DFT results

At the WC level, Mn$_{2}$Co$_{3}$Al [Cmmm] shows a density of states within about 0.2 eV of the Fermi energy of 0.455 states/eV per atom, a spin polarisation of the electronic states near the Fermi level of 86.55 % and a maximum site-projected spin moment of 2.645 μ_B.

According to PBE0, Ba$_{2}$SiGeO$_{6}$ [P2$_{1}$] has a calculated band gap of 6.51 eV.

At the DFT (r2SCAN) level, MgZn2SeTe2 [P3m1] (+2.4% uniaxial strain along [0001]) shows an average strain perpendicular to the loading direction of -0.589 %.

According to DFT-PBEsol, BeZn$_{3}$Te$_{4}$ [R3m] ([1-100], [0001] shear strain component = +2.25%) has a static k value of 10.7.

At the hybrid DFT (HSE06) level, ScAlN$_{2}$ [P4/mmm] (+1.6% (001) biaxial strain) shows a calculated band gap of 1.86 eV.

At the PET-MAD-S 1.6 (machine-learned potential) level, Ag$_{2}$PbCl$_{4}$ [C2/m] shows a shear modulus (VRH average) of 6.51 GPa, a modulus of elasticity (Hill average) of 17.91 GPa, a Hill-averaged Poisson ratio of 0.374, a longitudinal sound velocity v$_{l}$ (polycrystalline) of 2.590 km/s, a polycrystalline transverse sound velocity of 1.161 km/s and a Debye temperature (elastic) of 128.8 K.

According to DFT-PBEsol, CaWSeO$_{3}$ [P1] has an electron band mass of 2.22 mₑ.

At the r²SCAN+rVV10 level, Zr$_{4}$NiSi [I422] shows an average volume per atom of 18.7 A^3/atom.

At the r²SCAN+D3(BJ) level, BCl [P4$_{2}$/nmc] (pressure: 1.5 GPa) shows an average volume per atom of 19.2 A^3/atom. Experiment gives BCl (P42/nmc) at ambient pressure a volume of 22.29 Å³/atom (diffraction).

At the HSE12s level, CaMg$_{2}$Ag$_{4}$ [I4/mmm] (remark: doubtful) shows a density of states within about 0.2 eV of the Fermi energy of 0.303 states/eV per atom.

According to PBEsol+DMFT, Ni4SnSiO8 [F-43m] has a largest paramagnetic-state d-shell local moment at long times of 1.877 μ_B and a highest instantaneous on-site magnetic moment of the d electrons of 1.910 μ_B.

At the hybrid DFT (HSE06) level, Hg$_{2}$MgZn$_{3}$S$_{6}$ [Cm] ([001], [010] shear strain component = +2.25%) (remark: without LO-TO splitting) shows a highest Γ-point phonon frequency of 357 cm^-1.

According to DFT (r2SCAN), Sc$_{3}$In$_{3}$Ga$_{2}$N$_{8}$ [P2/m] has a relative permittivity ε$_{r}$ (electronic contribution, averaged over directions) of 8.457 and a static refractive index n(0) averaged over directions of 2.908.

According to RPA@r²SCAN, B$_{12}$SiC [R3m] (remark: doubtful: the cell and its end members may not have kept one structure) has a B$_{6}$C–B$_{6}$Si mixing energy (R-3m endmembers as reference) of 15.47 meV/atom.

At the hybrid DFT (HSE06) level, InAl$_{4}$N$_{5}$ [Imm2] shows an electron band mass of 0.30 mₑ.

According to DFT (r2SCAN), Zn5SSe3Te [R3m] has a softest optical mode frequency at q = 0 (negative if unstable) of 35.22 cm^-1.